compound & space group & case & method & result & observed \\
\hline
MoW$_{4}$N$_{5}$ & P$\bar{6}$m2 & - & PBEsol & cell length a 2.846 angstrom; cell parameter along the c axis 14.36 angstrom; mass density 14.86 g/cm^3; average nearest-neighbour interatomic distance 2.172 angstrom; minimum distance from W to its nearest neighbors 2.148 angstrom; longest W–X distance (X = first-shell neighbor) 2.187 angstrom & - \\
face-centered cubic gold & - & - & LDA & mass density 19.61 g/cm^3; average nearest-neighbour interatomic distance 2.868 angstrom; cell length a 4.056 angstrom; average Au-site bond length (12 nearest neighbors) 2.868 angstrom & density = 19.3 g/cm³ (pure), a = 4.08 Å (fcc) \\
TiWO$_{4}$ & Cmmm & +3.6% shear strain between [100] and [010] & PBE & theoretical band gap 0.0 eV & - \\
hcp Ru & P63/mmc & - & GFN1-xTB (tight binding) & V/N 14 Å3/atom & volume = 13.55 Å³/atom (diffraction) \\
wurtzite cadmium sulfide & - & at 1 GPa & PBE & theoretical band gap 1.2 eV & CdS (greenockite, P63mc) at ambient pressure: band gap = 2.4 eV \\
RuPtNi2Ge4 & Pm & -0.75% biaxial strain in the (010) plane & LDA & theoretical band gap 0.0 eV & - \\
pyrochlore Zr$_{2}$Lu$_{2}$O$_{7}$ & - & - & PBE & bulk elastic modulus 167 GPa & - \\
yttrium niobate (YNbO$_{4}$) & P$\bar{4}$m2 & at 12 GPa & PBE & cell length a 3.535 angstrom; cell parameter along the c axis 5.275 angstrom; mass density 6.191 g/cm^3; average nearest-neighbour interatomic distance 2.089 angstrom; minimum distance from O to its nearest neighbors 2.018 angstrom; longest O–X distance (X = first-shell neighbor) 2.536 angstrom & YNbO4 (C2/c) at ambient pressure: density = 5.52 g/cm³ \\